First-principles data

The (0001) surface of ilmenite-type CuVO3 in R-3 was studied in r2SCAN meta-GGA, where its E_vac − E_VBM equals 4.83 eV.
monoclinic copper germanate in P2_1/c, No. 14 was studied in r²SCAN+U+rVV10, where its calculated direct gap E_g^dir equals 2.03 eV. Measurements on CuGeO3 (dehydrated dioptase type, R-3) find a band gap of 3.47 eV (powder, 300 K, UV-VIS reflectance).
Within r2SCAN meta-GGA, hexagonal GaPt in P6_3/mmc, No. 194 is found to have a V/N of 16.9 Å³/atom.
Within r²SCAN+rVV10, orthorhombic ThGdTe6 in Amm2, No. 38 is found to have a formation energy per atom of -1.11 eV per atom.